Simulation summary

trigonal selenium [P3_121], -3% biaxial strain parallel to (10-10) by r2SCAN+D3(BJ) (remark: without LO-TO splitting) => highest zone-center phonon frequency 241 cm⁻¹ [expt.: unstrained Se (trigonal, P3121): highest zone-centre phonon 233 cm⁻¹ (vibrational spectroscopy)]
Rh3P3I5Cl [P31m] by rVV10 (remark: without LO-TO splitting) => highest zone-center phonon frequency 404 cm⁻¹
SnSr2O3F2 [P4/nmm] by DFT (PBEsol) (remark: without LO-TO splitting) => highest zone-center phonon frequency 685 cm⁻¹
Al3InSb4 [R3m], keeping the GaAl3Sb4 lattice by PET-MAD-S 1.6 (machine-learned potential) (remark: without LO-TO splitting) => highest zone-center phonon frequency 335 cm⁻¹